Relaxed structures from a DFT study of interstitial Pd in BaTiO3 (P4mm)

They can include metastable forms and reference structures, such as a clean host or a free molecule. Learned potentials proposed many of the starting structures, and made any amorphous part.

A periodic cell (26 Ba, 78 O, 1 Pd and 26 Ti atoms, charge +3, atomic moments summing to 0.9 μB), relaxed in r2SCAN:
131
Lattice="11.9159 3.972 0 0 11.9159 -4.1134 3.972 0 12.3402" pbc="T T T"
Ti 2.052 9.863 -2.165
Ti 9.938 9.913 -2.16
Ti 9.862 13.826 -2.179
Ti 5.979 9.943 -2.147
O 1.983 7.967 -1.997
O 5.951 7.956 -1.996
O 3.952 9.941 -1.998
O 7.94 9.95 -2.005
O 11.917 9.942 -2.002
O 2.003 11.923 -1.968
O 5.95 11.927 -1.997
O 9.931 11.937 -2.004
O 7.955 13.901 -2.013
O 11.909 13.883 -1.974
Ba 3.985 3.984 -0.045
Ba 7.949 3.972 -0.044
Ba 3.978 7.942 -0.02
Ba 11.917 7.935 -0.048
Ba 7.925 7.954 -0.044
Ba 3.956 11.913 -0.003
Ba 7.932 11.91 -0.022
Ba 11.912 11.934 -0.006
O 1.981 1.981 0.112
O 5.955 1.981 0.117
O 9.941 5.95 0.096
O 1.983 5.953 0.116
O 5.964 5.951 0.107
O 5.951 9.93 0.111
O 9.933 9.929 0.112
O 1.975 9.931 0.176
O 9.928 13.903 0.174
Ti 2.046 2.061 1.936
Ti 5.924 5.945 1.944
Ti 1.967 5.969 1.945
Ti 9.856 6.026 1.924
Ti 9.929 9.943 1.942
Ti 5.952 1.983 1.951
Ti 2.024 9.881 2.013
Ti 5.971 9.912 1.95
Ti 9.887 13.869 2.009
O 3.962 1.988 2.106
O 1.986 3.954 2.108
O 5.967 3.963 2.104
O 9.913 3.972 2.131
Pd 11.916 3.976 2.083
O 3.98 5.937 2.096
O 7.965 5.948 2.096
O 11.919 5.984 2.131
O 1.997 7.912 2.119
O 5.966 7.928 2.092
O 9.932 7.922 2.099
O 3.98 9.904 2.123
O 7.949 9.915 2.092
O 11.918 9.912 2.103
O 5.95 11.915 2.101
O 9.914 11.888 2.121
O 7.931 13.886 2.12
O 11.909 13.853 2.193
Ba 3.982 11.91 4.038
Ba 3.986 3.974 4.084
Ba 7.963 3.971 4.097
Ba 3.984 7.915 4.073
Ba 7.951 7.93 4.066
Ba 11.912 7.923 4.103
Ba 7.937 11.898 4.079
Ba 11.897 11.888 4.081
O 5.96 1.99 4.228
O 5.97 5.955 4.222
O 5.985 9.899 4.181
O 9.927 9.912 4.232
O 13.902 9.915 4.229
O 9.908 13.879 4.239
O 13.893 13.853 4.199
O 1.981 1.99 4.291
O 9.933 5.955 4.291
Ba 11.916 3.973 4.704
Ti 5.987 9.878 6.003
Ti 13.863 13.848 6.017
Ti 5.966 1.978 6.064
Ti 5.955 5.944 6.056
Ti 9.889 6.007 6.127
Ti 13.94 6.005 6.127
O 3.979 9.871 6.126
Ti 9.925 9.939 6.062
Ti 13.897 9.923 6.058
O 6.01 11.921 6.124
Ti 9.91 13.901 6.066
O 3.985 2.014 6.239
O 5.968 3.986 6.213
O 3.979 5.973 6.215
O 7.931 5.979 6.241
O 5.975 7.946 6.205
O 9.91 7.956 6.246
O 13.918 7.967 6.242
O 7.942 9.916 6.209
O 11.913 9.921 6.221
O 9.916 11.907 6.226
O 13.888 11.906 6.215
O 11.915 13.875 6.206
O 9.88 3.965 6.311
O 13.943 3.973 6.314
O 11.91 6.012 6.311
Ba 3.973 11.911 7.674
Ba 3.985 3.997 8.207
Ba 7.945 3.989 8.209
Ba 3.974 7.955 8.191
Ba 7.941 7.952 8.215
Ba 11.896 7.969 8.217
Ba 7.926 11.913 8.194
Ba 11.893 11.901 8.193
O 5.982 2.012 8.301
Ba 11.896 3.975 8.271
O 13.898 6.004 8.316
O 5.946 9.94 8.345
O 13.907 13.903 8.332
O 5.955 5.977 8.351
O 9.909 5.982 8.359
O 9.916 9.941 8.357
O 13.904 9.947 8.351
Ti 5.985 2.009 10.118
Ti 13.861 5.993 10.136
O 3.982 2.037 10.245
O 13.856 3.971 10.236
Ti 5.951 5.941 10.181
Ti 9.908 5.977 10.192
O 7.946 1.998 10.329
O 5.973 3.987 10.322
O 9.939 3.97 10.332
O 7.943 5.971 10.343
O 11.921 5.979 10.321
O 13.892 7.962 10.328

A periodic cell (12 Ba, 36 O, 1 Pd and 12 Ti atoms, charge +4, net moment 2 μB), relaxed in HSE06 with forces of up to 0.17 eV/Å left:
61
Lattice="-3.972 -7.944 -4.1134 3.972 -7.944 4.1134 -7.944 3.972 4.1134" pbc="T T T"
Ti -6.107 -5.82 -2.153
O -1.992 -11.906 -2.025
O -3.954 -9.851 -1.978
O -5.866 -7.947 -1.97
Pd -3.963 -7.946 -2.01
O -2.054 -7.942 -1.956
O -7.932 -5.968 -2.007
O -2.005 -3.986 -2.011
O -3.969 -6.044 -1.949
Ba -7.984 -3.95 -0.053
Ba -3.971 -11.88 -0.021
Ba -3.979 -4.003 -0.021
O -5.922 -9.893 0.097
O -5.939 -2.005 0.142
O -1.966 -13.921 0.193
O -1.983 -9.932 0.186
O -9.938 -5.95 0.153
O -5.954 -5.964 0.155
O -1.979 -5.952 0.182
O -1.964 -1.971 0.179
Ba -3.951 -7.918 0.629
Ti -5.975 -9.933 1.895
Ti -9.793 -6.087 1.923
Ti -5.96 -1.973 1.915
Ti -9.8 -1.86 1.941
Ti -1.944 -9.945 1.973
O 1.928 -7.948 1.998
Ti -1.89 -5.952 1.98
Ti -5.955 -5.882 1.963
Ti -2.115 -2.129 1.954
O -1.967 -11.931 2.136
O 0.015 -9.967 2.117
O -7.965 -5.949 2.107
O 0.021 -5.924 2.099
O -5.98 -3.964 2.114
O -1.952 -3.955 2.124
O -7.954 -1.977 2.092
O -3.957 -1.998 2.107
O -5.938 -0.004 2.072
O -3.957 -9.962 2.161
O -5.994 -7.971 2.153
O -1.916 -7.938 2.176
O -3.988 -5.906 2.174
Ba -7.939 -7.989 4.041
Ba 0.025 -7.952 4.049
Ba -3.996 -3.997 4.042
Ba -7.931 0.044 4.043
Ba -3.964 -7.93 4.091
Ba -7.97 -3.969 4.077
Ba -3.95 -0.009 4.074
O -6.02 -5.98 4.205
O -1.936 -5.963 4.198
O -5.989 -1.953 4.193
O -5.994 -9.956 4.292
Ti -6.037 -5.963 5.968
Ti -2.007 -6.007 5.971
Ti -5.991 -1.989 5.955
O -3.963 -6.012 6.11
O -1.957 -3.976 6.137
O -3.989 -1.967 6.124
Ba -3.993 -3.993 7.634

A periodic cell (12 Ba, 36 O, 1 Pd and 12 Ti atoms, charge +3, net moment 1 μB), relaxed in HSE06:
61
Lattice="-3.972 -7.944 -4.1134 3.972 -7.944 4.1134 -7.944 3.972 4.1134" pbc="T T T"
Ti -6.042 -5.833 -2.194
O -1.984 -11.91 -2.039
O -3.949 -9.936 -1.998
O -5.86 -7.947 -1.976
Pd -3.961 -7.947 -2.022
O -2.063 -7.943 -1.972
O -7.906 -5.979 -2.014
O -3.966 -5.958 -1.957
O -1.999 -3.98 -2.024
Ba -7.968 -3.962 -0.055
Ba -3.972 -11.865 -0.022
Ba -0.042 -7.935 -0.039
Ba -3.985 -4.021 -0.014
O -1.977 -13.905 0.148
O -5.922 -9.893 0.131
O -9.917 -5.956 0.121
O -1.977 -1.986 0.141
O -1.981 -9.923 0.203
O -5.967 -5.962 0.197
O -1.974 -5.958 0.2
O -5.938 -2.01 0.15
Ba -3.964 -7.908 0.613
Ti -5.977 -9.934 1.917
Ti -9.857 -6.094 1.894
Ti -2.063 -2.116 1.922
Ti -5.967 -1.985 1.928
Ti -9.866 -1.858 1.915
O -5.919 -11.922 2.04
Ti -1.953 -9.941 1.981
O 1.93 -7.946 2.003
Ti -5.996 -5.895 1.985
Ti -1.914 -5.949 1.991
O -1.973 -11.931 2.13
O 0.018 -9.967 2.123
O -7.983 -5.939 2.118
O 0.027 -5.923 2.102
O -5.979 -3.958 2.134
O -1.956 -3.955 2.123
O -7.968 -1.982 2.09
O -3.938 -1.992 2.106
O -5.933 -0.004 2.077
O -3.951 -9.949 2.171
O -5.992 -7.958 2.17
O -1.922 -7.939 2.186
O -3.969 -5.912 2.189
Ba -7.954 -7.983 4.038
Ba -3.984 -3.986 4.034
Ba -7.941 0.034 4.033
Ba 0.026 -7.956 4.062
Ba -3.961 -7.929 4.107
Ba -3.936 -0.012 4.063
O -6.022 -5.973 4.213
O -1.924 -5.96 4.21
O -5.988 -1.956 4.194
O -5.983 -9.955 4.264
Ti -6.039 -5.964 5.981
Ti -1.976 -6.007 5.987
Ti -6.005 -1.991 5.964
O -3.955 -6.008 6.112
O -3.985 -1.971 6.134
Ba -3.992 -4 7.643

A periodic cell (12 Ba, 36 O, 1 Pd and 12 Ti atoms, charge +2), relaxed in HSE06 with forces of up to 0.15 eV/Å left:
61
Lattice="-3.972 -7.944 -4.1134 3.972 -7.944 4.1134 -7.944 3.972 4.1134" pbc="T T T"
Ti -6.031 -5.896 -2.205
O -1.984 -11.893 -2.038
O -3.951 -9.937 -2.005
O -5.958 -7.946 -1.992
Pd -3.964 -7.945 -2.028
O -1.972 -7.939 -1.982
O -7.919 -5.967 -2.021
O -3.967 -5.954 -1.973
O -1.995 -3.99 -2.03
Ba -7.963 -3.972 -0.055
Ba -3.964 -11.861 -0.026
Ba -0.054 -7.934 -0.028
Ba -3.976 -4.026 -0.018
O -1.982 -13.894 0.133
O -5.917 -9.896 0.148
O -9.917 -5.961 0.113
O -5.938 -2.015 0.147
O -1.981 -1.995 0.126
O -1.984 -9.932 0.211
O -5.958 -5.959 0.207
O -1.978 -5.949 0.206
Ba -3.947 -7.914 0.585
Ti -5.97 -9.935 1.927
Ti -9.869 -6.033 1.89
Ti -5.969 -1.992 1.931
Ti -2.057 -2.05 1.912
Ti -9.876 -1.931 1.906
O -5.929 -11.925 2.047
Ti -1.95 -9.963 1.989
O 1.932 -7.939 2.005
Ti -6.001 -5.909 1.989
Ti -1.933 -5.924 1.996
O -1.975 -11.944 2.136
O 0.015 -9.973 2.124
O -7.968 -5.951 2.117
O 0.028 -5.914 2.105
O -5.978 -3.957 2.143
O -1.961 -3.941 2.132
O -7.956 -1.971 2.084
O -3.947 -1.999 2.102
O -5.933 0 2.077
O -3.959 -9.947 2.175
O -5.976 -7.95 2.173
O -1.929 -7.941 2.187
O -3.959 -5.917 2.192
Ba -7.967 -7.983 4.041
Ba -3.981 -3.974 4.035
Ba -7.955 0.031 4.037
Ba 0.031 -7.956 4.052
Ba -3.958 -7.938 4.111
Ba -3.93 -0.01 4.064
O -5.981 -9.949 4.249
O -6.018 -5.978 4.219
O -1.928 -5.957 4.213
O -5.988 -1.948 4.197
Ti -6.023 -5.993 5.993
Ti -1.966 -6.004 5.991
Ti -6.005 -1.972 5.975
O -3.964 -6.007 6.117
O -3.982 -1.967 6.141
Ba -4.003 -3.997 7.665

A periodic cell (12 Ba, 36 O, 1 Pd and 12 Ti atoms), relaxed in HSE06 with forces of up to 0.10 eV/Å left:
61
Lattice="-3.972 -7.944 -4.1134 3.972 -7.944 4.1134 -7.944 3.972 4.1134" pbc="T T T"
Ti -5.965 -5.877 -2.177
Pd -3.976 -7.491 -2.073
O -7.944 -5.934 -2.012
O -3.947 -5.503 -2.038
Ba -3.949 -11.882 -0.055
Ba -7.958 -3.949 -0.044
Ba -3.953 -3.946 0.022
O -1.979 -13.885 0.149
O -5.923 -9.915 0.126
O -5.921 -5.969 0.132
O -1.974 -5.953 0.135
O -9.931 -5.949 0.108
O -5.927 -1.993 0.132
O -1.958 -1.979 0.132
O -1.963 -9.941 0.176
Ba -3.925 -7.981 0.456
Ti -5.955 -9.924 1.921
Ti -9.959 -5.901 1.902
Ti -6.023 -5.909 1.943
Ti -5.946 -1.952 1.935
Ti -9.899 -1.912 1.931
Ti -1.989 -1.92 1.932
O -5.921 -11.926 2.046
Ti -1.929 -9.969 1.976
Ti -1.963 -5.891 1.957
O -2.066 -11.881 2.135
O 0.033 -9.993 2.101
O -9.898 -7.974 2.081
O -5.949 -7.98 2.134
O -7.9 -6.01 2.072
O -3.918 -5.95 2.147
O 0.045 -5.944 2.08
O -9.714 -4.052 2.114
O -5.969 -3.997 2.103
O -1.965 -3.996 2.109
O 0.036 -2.081 2.11
O -7.907 -1.954 2.097
O -3.976 -2.05 2.108
O -2.184 -0.07 2.097
O -9.81 0.047 2.087
O -5.904 0.003 2.073
O -3.978 -9.94 2.155
O -1.925 -7.968 2.15
Ba -7.943 -7.951 4.003
Ba 0.042 -7.942 4.029
Ba -3.967 -3.97 4.016
Ba -3.943 -7.938 4.092
Ba -7.944 -3.955 4.082
Ba -7.932 0.042 4.052
Ba -3.964 0.016 4.074
O -5.976 -5.975 4.184
O -1.909 -5.959 4.193
O -5.957 -1.96 4.19
O -5.953 -9.938 4.26
Ti -5.973 -5.992 5.971
Ti -1.92 -5.969 5.983
Ti -5.988 -1.924 5.983
O -3.928 -5.983 6.101
O -5.976 -3.997 6.135
O -3.959 -1.988 6.155
Ba -3.982 -4.031 7.727

A periodic cell (12 Ba, 36 O, 1 Pd and 12 Ti atoms, charge +1, net moment 1 μB), relaxed in HSE06 with forces of up to 0.16 eV/Å left:
61
Lattice="-3.972 -7.944 -4.1134 3.972 -7.944 4.1134 -7.944 3.972 4.1134" pbc="T T T"
Ti -5.995 -5.931 -2.188
Pd -3.969 -7.95 -2.065
O -7.936 -5.934 -2.015
O -3.964 -5.816 -1.98
O -1.962 -3.966 -2.022
Ba -7.963 -3.971 -0.05
Ba -3.957 -11.886 -0.024
Ba -0.033 -7.936 -0.019
Ba -3.975 -4.002 -0.01
O -1.972 -13.904 0.147
O -5.911 -9.892 0.133
O -9.927 -5.953 0.127
O -5.94 -2.009 0.142
O -1.975 -1.986 0.14
O -1.987 -9.929 0.199
O -5.952 -5.967 0.193
O -1.981 -5.953 0.195
Ba -3.942 -7.911 0.542
Ti -5.969 -9.932 1.916
Ti -9.916 -6 1.907
Ti -9.911 -1.97 1.92
Ti -5.976 -1.991 1.934
Ti -2.035 -2.013 1.931
O -5.929 -11.914 2.042
Ti -1.958 -9.973 1.987
O 1.94 -7.937 2.015
Ti -6.023 -5.92 1.985
Ti -1.95 -5.911 1.994
O -2.003 -11.922 2.134
O 0.018 -9.974 2.121
O -9.895 -7.945 2.088
O -7.945 -5.984 2.117
O 0.03 -5.915 2.104
O -9.776 -3.968 2.126
O -5.987 -3.968 2.134
O -1.993 -3.965 2.133
O 0.025 -2.136 2.104
O -3.962 -2.028 2.109
O -7.934 -1.944 2.089
O -5.919 0.009 2.078
O -2.13 0 2.115
O -3.963 -9.938 2.165
O -5.963 -7.961 2.164
O -1.937 -7.944 2.178
O -3.956 -5.932 2.183
Ba -7.96 -7.981 4.049
Ba -3.987 -3.976 4.03
Ba -7.956 0.03 4.039
Ba 0.027 -7.959 4.051
Ba -3.964 -7.947 4.115
Ba -3.959 0 4.071
O -6.007 -5.98 4.214
O -1.927 -5.96 4.208
O -5.984 -1.949 4.197
O -5.983 -9.954 4.259
Ti -6.012 -6.008 5.994
Ti -1.95 -5.998 5.991
Ti -6.005 -1.956 5.979
O -3.954 -5.998 6.12
O -3.967 -1.972 6.138
Ba -3.996 -3.995 7.668

A periodic cell (12 Ba, 36 O, 1 Pd and 12 Ti atoms, charge +3, net moment 1 μB), relaxed in DD-RSH-CAM with forces of up to 0.15 eV/Å left:
61
Lattice="-3.972 -7.944 -4.1134 3.972 -7.944 4.1134 -7.944 3.972 4.1134" pbc="T T T"
Ti -6.042 -5.788 -2.171
O -1.986 -11.902 -2.048
O -3.947 -9.93 -1.999
O -5.855 -7.948 -1.987
Pd -3.964 -7.949 -2.021
O -2.037 -7.941 -1.991
O -7.9 -5.974 -2.008
O -3.963 -5.967 -1.959
O -2 -3.988 -2.03
Ba -0.057 -7.934 -0.054
Ba -7.986 -3.954 -0.054
Ba -3.961 -11.856 -0.021
Ba -3.971 -4.029 -0.017
O -5.922 -9.877 0.119
O -9.92 -5.967 0.108
O -1.976 -13.915 0.185
O -1.974 -9.924 0.232
O -5.964 -5.972 0.191
O -1.969 -5.956 0.236
O -5.933 -2.013 0.158
O -1.98 -1.979 0.18
Ba -3.937 -7.901 0.605
Ti -5.978 -9.924 1.905
Ti -9.864 -6.064 1.875
Ti -2.065 -2.16 1.949
Ti -5.972 -1.989 1.925
Ti -9.872 -1.886 1.892
O -5.923 -11.915 2.026
Ti -1.952 -9.932 1.993
Ti -1.903 -5.958 2.009
Ti -5.999 -5.893 1.977
O -1.97 -11.919 2.14
O 0.026 -9.965 2.128
O -7.983 -5.944 2.103
O 0.032 -5.926 2.113
O -5.984 -3.965 2.121
O -1.955 -3.968 2.138
O -7.968 -1.98 2.077
O -3.935 -1.999 2.113
O -5.927 -0.006 2.071
O -3.95 -9.939 2.164
O -5.988 -7.964 2.151
O -1.922 -7.941 2.197
O -3.98 -5.921 2.189
Ba -7.96 -7.978 4.024
Ba -3.997 -3.995 4.032
Ba -7.952 0.031 4.022
Ba 0.022 -7.958 4.056
Ba -3.97 -7.93 4.115
Ba -3.964 -0.011 4.079
O -5.985 -9.937 4.248
O -6.028 -5.976 4.216
O -1.92 -5.963 4.213
O -5.996 -1.958 4.198
Ti -6.049 -5.972 5.977
Ti -1.976 -6.009 5.984
Ti -6.008 -1.983 5.96
O -3.945 -6.004 6.11
O -6.004 -3.976 6.116
O -3.987 -1.974 6.126
Ba -3.982 -3.999 7.641

A periodic cell (12 Ba, 36 O, 1 Pd and 12 Ti atoms, charge +2), relaxed in DD-RSH-CAM with forces of up to 0.19 eV/Å left:
61
Lattice="-3.972 -7.944 -4.1134 3.972 -7.944 4.1134 -7.944 3.972 4.1134" pbc="T T T"
Ti -6.034 -5.894 -2.212
O -1.985 -11.892 -2.041
O -3.947 -9.933 -2.013
O -5.954 -7.946 -1.999
Pd -3.962 -7.945 -2.029
O -1.975 -7.937 -1.99
O -7.916 -5.97 -2.024
O -3.964 -5.957 -1.979
O -1.998 -3.991 -2.033
Ba -7.962 -3.971 -0.06
Ba -3.966 -11.858 -0.031
Ba -0.053 -7.934 -0.028
Ba -3.978 -4.028 -0.019
O -1.983 -13.892 0.138
O -9.912 -5.963 0.113
O -1.983 -2 0.134
O -5.921 -9.898 0.16
O -1.981 -9.935 0.229
O -5.962 -5.956 0.226
O -1.976 -5.946 0.226
O -5.938 -2.017 0.158
Ba -3.948 -7.911 0.583
Ti -5.974 -9.936 1.929
Ti -9.867 -6.037 1.879
Ti -2.06 -2.053 1.91
Ti -5.971 -1.993 1.932
Ti -9.872 -1.927 1.894
O -5.927 -11.926 2.046
Ti -1.947 -9.967 1.996
O 1.934 -7.94 2.006
Ti -6.008 -5.903 1.999
Ti -1.927 -5.92 2.006
O -1.973 -11.948 2.135
O 0.02 -9.974 2.125
O -7.972 -5.948 2.118
O 0.03 -5.915 2.105
O -5.981 -3.955 2.142
O -1.959 -3.939 2.133
O -7.958 -1.974 2.083
O -3.945 -1.996 2.101
O -5.931 0.001 2.071
O -3.956 -9.95 2.171
O -5.979 -7.953 2.167
O -1.929 -7.941 2.188
O -3.959 -5.915 2.192
Ba -7.962 -7.979 4.037
Ba 0.026 -7.957 4.047
Ba -3.984 -3.976 4.033
Ba -7.952 0.028 4.031
Ba -3.96 -7.936 4.114
Ba -3.932 -0.009 4.064
O -5.978 -9.947 4.249
O -6.019 -5.977 4.222
O -1.926 -5.955 4.217
O -5.987 -1.948 4.202
Ti -6.03 -5.995 5.986
Ti -1.965 -6.006 5.987
Ti -6.01 -1.97 5.969
O -3.96 -6.006 6.117
O -3.983 -1.968 6.143
Ba -4 -4 7.656

A periodic cell (12 Ba, 36 O, 1 Pd and 12 Ti atoms), relaxed in DD-RSH-CAM with forces of up to 0.18 eV/Å left:
61
Lattice="-3.972 -7.944 -4.1134 3.972 -7.944 4.1134 -7.944 3.972 4.1134" pbc="T T T"
Ti -5.967 -5.867 -2.174
Pd -3.982 -7.495 -2.075
O -7.942 -5.93 -2.014
O -3.941 -5.499 -2.037
Ba -3.948 -11.879 -0.06
Ba -7.962 -3.947 -0.043
Ba -3.953 -3.947 0.02
O -5.925 -9.919 0.133
O -9.928 -5.953 0.115
O -5.926 -5.966 0.143
O -1.969 -5.95 0.148
O -5.928 -1.993 0.14
O -1.961 -1.982 0.144
O -1.98 -13.881 0.166
O -1.962 -9.944 0.19
Ba -3.923 -7.979 0.445
Ti -5.956 -9.926 1.916
Ti -9.96 -5.903 1.896
Ti -6.028 -5.909 1.944
Ti -5.947 -1.952 1.934
Ti -9.901 -1.901 1.927
Ti -1.991 -1.922 1.931
O -5.923 -11.927 2.046
Ti -1.928 -9.97 1.977
Ti -1.96 -5.89 1.959
O -2.063 -11.881 2.138
O 0.036 -9.992 2.097
O -9.897 -7.98 2.077
O -5.948 -7.983 2.126
O -1.925 -7.97 2.149
O -7.898 -6.011 2.072
O -3.914 -5.951 2.143
O 0.05 -5.945 2.078
O -9.713 -4.059 2.109
O -5.972 -3.997 2.101
O -1.966 -4 2.112
O -3.98 -2.052 2.106
O 0.04 -2.084 2.105
O -7.908 -1.949 2.096
O -2.19 -0.078 2.097
O -9.81 0.05 2.081
O -5.903 0.004 2.068
O -3.979 -9.939 2.15
Ba -7.944 -7.954 4
Ba 0.046 -7.943 4.028
Ba -3.969 -3.972 4.014
Ba -7.933 0.046 4.049
Ba -3.942 -7.936 4.088
Ba -7.949 -3.955 4.075
Ba -3.963 0.015 4.069
O -5.977 -5.976 4.188
O -1.906 -5.959 4.2
O -5.957 -1.96 4.193
O -5.951 -9.932 4.271
Ti -5.976 -5.991 5.965
Ti -1.92 -5.969 5.98
Ti -5.988 -1.924 5.975
O -3.926 -5.98 6.101
O -5.973 -3.999 6.134
O -3.957 -1.991 6.156
Ba -3.982 -4.032 7.735

A periodic cell (12 Ba, 36 O, 1 Pd and 12 Ti atoms, charge +1, net moment 1 μB), relaxed in DD-RSH-CAM:
61
Lattice="-3.972 -7.944 -4.1134 3.972 -7.944 4.1134 -7.944 3.972 4.1134" pbc="T T T"
Ti -6 -5.929 -2.191
Pd -3.969 -7.95 -2.064
O -7.935 -5.934 -2.018
O -3.959 -5.82 -1.985
O -1.962 -3.965 -2.025
Ba -7.965 -3.97 -0.053
Ba -3.958 -11.882 -0.029
Ba -0.04 -7.935 -0.02
Ba -3.977 -4.006 -0.011
O -5.917 -9.897 0.138
O -9.922 -5.956 0.134
O -1.976 -13.901 0.156
O -1.983 -9.935 0.211
O -5.959 -5.963 0.207
O -1.977 -5.948 0.21
O -5.94 -2.011 0.153
O -1.979 -1.99 0.151
Ba -3.944 -7.909 0.537
Ti -5.971 -9.932 1.912
Ti -9.914 -6.004 1.901
Ti -9.908 -1.966 1.913
Ti -5.979 -1.991 1.935
Ti -2.041 -2.016 1.929
O -5.928 -11.914 2.041
Ti -1.956 -9.978 1.989
O 1.943 -7.938 2.014
Ti -6.033 -5.916 1.989
Ti -1.95 -5.907 2
O -2.001 -11.925 2.135
O 0.023 -9.976 2.119
O -9.895 -7.946 2.085
O -7.948 -5.983 2.118
O 0.034 -5.914 2.102
O -9.781 -3.965 2.118
O -5.991 -3.967 2.134
O -1.99 -3.962 2.135
O 0.032 -2.132 2.098
O -3.961 -2.026 2.109
O -7.933 -1.944 2.088
O -5.916 0.012 2.073
O -2.125 0 2.109
O -3.962 -9.944 2.162
O -5.969 -7.964 2.16
O -1.933 -7.946 2.179
O -3.953 -5.926 2.186
Ba -7.96 -7.982 4.048
Ba 0.028 -7.96 4.047
Ba -3.989 -3.978 4.027
Ba -7.956 0.031 4.036
Ba -3.962 -7.945 4.113
Ba -3.956 0 4.067
O -6.007 -5.98 4.216
O -1.925 -5.957 4.212
O -5.983 -1.95 4.2
O -5.978 -9.95 4.264
Ti -6.017 -6.012 5.986
Ti -1.946 -6 5.984
Ti -6.009 -1.954 5.972
O -3.95 -5.996 6.118
O -3.966 -1.972 6.139
Ba -3.997 -3.996 7.674

A periodic cell (12 Ba, 36 O and 12 Ti atoms), relaxed in DD-RSH-CAM with forces of up to 0.12 eV/Å left:
60
Lattice="-3.972 -7.944 -4.1134 3.972 -7.944 4.1134 -7.944 3.972 4.1134" pbc="T T T"
Ti -5.976 -5.977 -2.181
O -2.006 -11.932 -2.014
O -3.991 -9.93 -2.013
O -5.959 -7.931 -2.013
O -1.993 -7.942 -2.016
O -7.929 -5.956 -2.018
O -3.964 -5.947 -2.017
O -1.986 -3.959 -2.015
Ba -3.966 -7.928 -0.064
Ba -7.943 -3.968 -0.052
Ba -3.965 -3.97 -0.057
O -1.99 -13.897 0.143
O -5.962 -9.929 0.135
O -1.993 -9.924 0.146
O -9.937 -5.962 0.128
O -5.965 -5.956 0.129
O -1.991 -5.957 0.141
O -5.961 -1.979 0.129
O -1.988 -1.983 0.138
Ti -1.995 -9.951 1.928
Ti -5.933 -9.881 1.923
Ti -9.913 -5.959 1.914
Ti -1.936 -5.981 1.93
Ti -5.922 -5.904 1.923
Ti -9.94 -1.989 1.921
Ti -1.977 -2.006 1.927
Ti -5.96 -1.932 1.92
O -5.961 -11.941 2.102
O -1.985 -11.886 2.103
O -3.984 -9.934 2.095
O 0.008 -9.923 2.097
O -5.978 -7.993 2.099
O -2 -7.93 2.106
O 1.979 -7.944 2.105
O -7.99 -5.97 2.098
O -4.03 -5.965 2.096
O -0.044 -5.963 2.097
O -5.974 -4.008 2.095
O -2.003 -3.962 2.102
O -7.947 -1.988 2.096
O -3.988 -1.989 2.096
O -5.96 -0.027 2.096
Ba -7.944 -3.97 4.046
Ba -3.975 -3.964 4.046
Ba -0.003 -3.973 4.05
Ba -3.969 0.015 4.049
Ba -7.954 -7.943 4.052
Ba -3.981 -7.929 4.058
Ba -0.002 -7.938 4.063
Ba -7.949 -0.001 4.055
O -5.964 -9.931 4.248
O -5.968 -5.958 4.25
O -1.994 -5.952 4.242
O -5.964 -1.992 4.246
Ti -5.99 -5.957 6.034
Ti -2.017 -5.905 6.035
Ti -5.913 -1.985 6.033
O -3.951 -5.96 6.209
O -4.004 -2.001 6.204
Ba -3.979 -3.972 8.175

A periodic cell (12 Ba, 36 O, 1 Pd and 12 Ti atoms, charge +4, net moment 2 μB), relaxed in HSE06 with forces of up to 0.22 eV/Å left:
61
Lattice="-3.972 -7.944 -4.1134 3.972 -7.944 4.1134 -7.944 3.972 4.1134" pbc="T T T"
Ti -6.124 -5.807 -2.097
O -3.957 -9.878 -1.977
Pd -3.96 -7.959 -2.005
O -2.044 -7.957 -1.96
O -5.867 -7.95 -1.963
O -7.937 -5.973 -2.006
O -2.009 -3.984 -2.009
O -3.965 -6.051 -1.941
Ba -3.95 -11.867 -0.021
Ba -3.962 -3.987 -0.003
Ba -7.99 -3.94 -0.035
O -5.928 -9.902 0.097
O -9.935 -5.961 0.122
O -5.95 -5.971 0.113
O -5.933 -1.995 0.135
O -1.937 -13.933 0.244
O -1.981 -9.929 0.225
O -1.984 -5.954 0.178
O -1.967 -1.963 0.176
Ba -3.931 -7.91 0.638
Ti -5.942 -9.904 1.899
Ti -9.814 -6.077 1.891
Ti -5.93 -1.912 1.913
Ti -1.924 -9.947 1.998
Ti -1.832 -5.967 1.989
Ti -5.945 -5.833 1.957
Ti -2.082 -2.139 1.954
Ti -9.782 -1.864 1.954
O 0.016 -9.966 2.125
O -6.011 -8.034 2.141
O -7.985 -5.966 2.095
O 0.009 -5.927 2.101
O -6 -3.989 2.098
O -1.957 -3.96 2.119
O 1.963 -3.975 2.077
O -7.954 -1.977 2.085
O -3.954 -1.998 2.102
O -5.933 -0.027 2.064
O -1.969 -11.918 2.16
O -3.992 -9.965 2.17
O -1.919 -7.926 2.192
O -4.057 -5.913 2.176
Ba -7.954 -7.98 4.029
Ba -3.988 -3.988 4.026
Ba -7.931 0.053 4.04
Ba -3.971 -7.92 4.095
Ba 0.045 -7.935 4.053
Ba -7.972 -3.974 4.064
Ba -3.945 -0.002 4.082
O -6.032 -5.987 4.196
O -1.94 -5.957 4.183
O -5.99 -1.959 4.169
O -6.021 -9.961 4.304
Ti -5.946 -1.981 5.928
Ti -6.039 -5.961 5.961
Ti -2.016 -5.951 5.964
O -3.957 -6.015 6.102
O -6.019 -3.984 6.103
O -1.967 -4.021 6.137
O -4.034 -1.982 6.116
Ba -3.999 -3.994 7.64
